Simulation summary

crystal  symmetry  case  functional  remark  result  expt.
PtIrMn6N2  P4/mmm  -  PET-OMat-S (machine-learned potential)  without LO-TO splitting  maximum zone-center phonon frequency (no LO-TO splitting) 582 1/cm  -
rutile niobium dioxide  -  -  MACE-MPA-0 (machine-learned potential)  -  formation energy per atom -2.59 eV per atom  formation enthalpy = -190.9 kcal/mol (tetragonal, TiO2 type, 298 K)
GeBi2Sb2Se7  P3m1  -  PET-OMat-S (machine-learned potential)  doubtful: it includes the strain energy of another functional's geometry  formation energy per atom -0.29 eV per atom  -
Cd6SeTe5  Cmmm  -  DFT-PBEsol  -  density of states within about 0.4 eV of the Fermi energy 0.438 states/eV per atom  -
TiTe2  -  sheet, on the lattice of MoTe2  DFT-PBEsol  -  theoretical band gap 0.00 eV  -
C15 Al2Sc  Fd-3m  -  DFT-PBEsol  -  density of states within about 0.2 eV of the Fermi energy 0.615 states/eV per atom  -
NbVNa2O6  Fm-3m  -  SevenNet-0 (machine-learned potential)  -  longitudinal acoustic velocity (polycrystalline average) 8.330 km s⁻¹; aggregate shear-wave velocity VS 4.492 km s⁻¹; elastic-constant Debye temperature TD 656.1 K  -
Al3Ga2InN6  P3m1  under biaxial strain of -2.4% in the (10-10) plane  DFT-PBE  -  energy relative to the unstrained structure 15.55 meV per atom; average in-plane stress (tensile positive) -8.926 GPa  -
Cr4ZnSiC2  P-6m2  -1.6% biaxial strain in the (0001) plane  DFT-PBEsol  -  lattice strain Δd/d0 of the (0001) planes 1.304 %  -
ZrHfAl4C5  R3m  -  PET-MAD-S 1.6 (machine-learned potential)  -  formation energy per atom -0.56 eV per atom  -
KBiSn2O6  Pmm2  -  RPBE  doubtful: it includes the strain energy of another functional's geometry  formation energy per atom -1.32 eV per atom  -
Ga2Fe3Cr3C2  P-4m2  -  MACE-MPA-0 (machine-learned potential)  -  bulk modulus B0 163 GPa  -
Zn2HfBa  P4/mmm  -  DFT (LDA)  -  density of states within about 0.2 eV of the Fermi energy 0.656 states/eV per atom; average Fermi velocity 3.998 10⁵ m/s  -
PbSnO2  P4mm  +3.6% biaxial strain in the (001) plane, other dimensions held  r²SCAN+rVV10  -  theoretical band gap 1.29 eV  -
GaB3P4  P-43m  -  revPBE+D3(BJ)  -  average volume per atom 13.1 Å³/atom  -
Al3In2Sc2N7  R3m  under biaxial strain of +1.5% in the (0001) plane  DFT-PBEsol  -  hole effective mass mh* harmonically averaged over directions 0.644 mₑ; energy relative to the unstrained structure 7.041 meV per atom; average in-plane stress (tensile positive) 7.303 GPa  -
yttrium niobate  P2_1  -  DFT-HSE06  -  theoretical band gap 4.01 eV  YNbO4 (monoclinic fergusonite, C2/c): band gap = 4.55 eV (powder, UV-vis diffuse reflectance)
aluminum antimonide  -  -  GW (G0W0 from PBEsol)  -  theoretical minimum direct band gap 1.970 eV  smallest direct gap = 2.39 eV (zincblende, 0 K)
silver nitrate  R-3c  -  DFT-r2SCAN  -  average volume per atom 9.3 Å³/atom  AgNO3 (Pbca): volume = 12.97 Å³/atom (diffraction)
AuCu2Cl3  P3m1  -  PET-OMAD-S (machine-learned potential)  -  wavenumber of the lowest-lying optical phonon at the Brillouin zone centre (negative if imaginary) -53.96 1/cm  -
SnFe2  Cmmm  -  DFT-PBEsol  -  density of states within about 0.4 eV of the Fermi energy 1.053 states/eV per atom; largest atomic spin magnetic moment 1.744 μ_B  -
B2 silver fluoride  -  under biaxial strain of -2% in the (001) plane  SCAN  -  average volume per atom 12.9 Å³/atom  unstrained AgF (Fm-3m): volume = 14.89 Å³/atom (diffraction)
zinc-blende ZnSe  F-43m  -3% biaxial strain in the (001) plane  PET-MAD-S 1.6 (machine-learned potential)  -  average volume per atom 22.1 Å³/atom  unstrained ZnSe (F-43m): volume = 22.76 Å³/atom (diffraction)
InCuAsCl  -  freestanding sheet  DFT-PBE  doubtful  E_vac − EF 4.51 eV  -
PtHfS2Se2  -  freestanding sheet, +3.2% equibiaxial in-plane strain  DFT-r2SCAN  -  theoretical band gap 1.01 eV  -
InLa3  P6_3/mmc  under biaxial strain of -3.6% in the (10-10) plane  vdW-DF  -  average volume per atom 33.9 Å³/atom  unstrained InLa3 (Pm-3m): volume = 32.88 Å³/atom (diffraction)
CuPt3  Pmmm  +1.2% uniaxial deformation along [001]  DFT-PBE  -  distance from platinum to the furthest atom in its first coordination sphere 2.852 Å  -
MnCoNi2  Pmmm  -2.4% biaxial strain in the (001) plane, other dimensions held  DFT-PBEsol  not the ground state; doubtful  minimum first-shell distance around Ni 2.410 Å  -
CdHgBr2I2  P-4m2  -  PBE+D3(BJ)  -  theoretical band gap 1.27 eV  -
In2CuAuO4  C2/m  -2.4% uniaxial deformation along [100]  DFT-PBEsol  -  average electron effective mass 0.62 mₑ  -
Al3InO6  R3  -  DFT-PBE  -  hole effective mass mh* harmonically averaged over directions 2.140 mₑ  -
NbTaP2  P3m1  -  DFT-PBE  -  ρ 7.127 g/cm^3; average nearest-neighbor distance 2.418 Å; unit-cell parameter a 3.425 Å; lattice parameter c 7.700 Å; ⟨dNN⟩ (P site, 4-fold coordination) 2.436 Å  -